mullite-type Bi2Al4O9, (001) biaxial strain, ε = -2%; PBE0@PBE; calculated band gap: 4.58 eV
BaScGeH (space group P3m1), constrained to the BaAlGeH lattice; PBE; calculated band gap: 0.91 eV
GaAs, (001) biaxial strain, ε = +2%; LDA; calculated band gap: 0.00 eV [lab value: unstrained GaAs (zincblende, F-43m): band gap 1.42 eV (300 K, spectroscopic ellipsometry)]
AgCu5I6 (space group Pm), +1.5% strain along [010], no Poisson relaxation; GFN1-xTB (tight binding); calculated band gap: 2.60 eV
Cs4V2S5 (space group Cm); LDA; calculated band gap: 0.00 eV
Pb2SiGeN4 (space group P3m1); HSE06@PBE; calculated band gap: 1.43 eV
SnSiO4 (space group Cmmm), (001) biaxial strain, ε = -0.75%; HSE06@PBE; calculated band gap: 3.79 eV
YScAuGa (space group P-43m); B3LYP; calculated band gap: 0.00 eV